Calculated properties

Within DFT-r2SCAN, AlAu5Hf (space group P4/mmm) is found to have a density of 15.45 g cm⁻³, an average nearest-neighbor distance of 2.699 Å, a lattice parameter a of 4.309 Å, a c-axis lattice parameter of 6.893 Å and a mean first-shell distance ⟨R⟩ for the Au site of 2.923 Å.
Within DD-RSH-CAM, GaIn3Sc3N7 (space group R3m) (remark: doubtful: the step to a band edge, which was taken from another method's bands, may not hold here) is found to have a computed band gap of 1.95 eV.
BiInCdMg (space group Pmmm) (uniaxial strain ∥ [001]: -2.4%, transverse dimensions constant) was studied in r2SCAN+SOC, where its density of electronic states g(E) within roughly 0.2 eV on either side of the Fermi level equals 0.375 states/eV per atom and its average vF equals 9.532 10⁵ m/s.
Within OFR2, Al8Sr3Ba (space group P3m1) is found to have an E_form of -0.26 eV/atom.
In experiments on unstrained MgSiAs2 (I-42d), the optical gap is 1.83 eV (at an unstated temperature). Within DFT-HSE06, chalcopyrite MgSiAs2 (space group I-42d) (+0.8% biaxial strain in the (100) plane) is found to have a computed band gap of 1.89 eV.
InCuPt2 (space group Fm-3m) was studied in DFT-HSE06 (remark: doubtful: the cell is unstable against strain in DFT), where its c11 equals 95.80 GPa, its c12 equals 216.5 GPa and its c44 equals 79.46 GPa.
Within DFT-HSE06, MgZn3Zr4Rh4 (space group I4mm) is found to have a density of electronic states g(E) within roughly 0.4 eV on either side of the Fermi level of 0.452 states/eV per atom.
Within DFT-HSE06, Ti4CoAg (space group P4/mmm) (remark: doubtful: the run may have ended in a false, metastable or unconverged electronic or spin state) is found to have a lowest q = 0 optical phonon frequency ν_opt (minus sign if imaginary) of 16.61 cm-1.
Within MACE-MPA-0 (machine-learned potential), Pt5Ta (space group C2/m) ((001) plane strained biaxially by +3%, remaining dimensions unchanged) is found to have an E_strained − E_unstrained of 47.51 meV atom⁻¹ and an avg. in-plane stress (+ = tension) of 14.73 GPa.
GaBP2 (space group R3m) was studied in DFT (LDA), where its lowest q = 0 optical phonon frequency ν_opt (minus sign if imaginary) equals 120.7 cm-1.
Ga2Cu4Y (space group I4/mmm) was studied in r2SCAN+SOC, where its E_form equals -0.29 eV/atom.
TaLaPO (space group P4/nmm) was studied in DFT-HSE06, where its atomic volume equals 18.6 Å^3/atom.
GeNb2SiSb2 (space group P-4m2) was studied in optB86b-vdW, where its computed band gap equals 0.00 eV.
Pt2InGa (space group P4/mmm) was studied in DFT-r2SCAN, where its lowest q = 0 optical phonon frequency ν_opt (minus sign if imaginary) equals 37.67 cm-1.
Within DFT-PBEsol, Zn2C3 (space group C2/m) (remark: without LO-TO splitting) is found to have a top zone-centre optical mode of 1745 cm-1.
Within DFT-PBEsol, CaBa2Sb2 (space group P-3m1) is found to have an E_form of -0.96 eV/atom.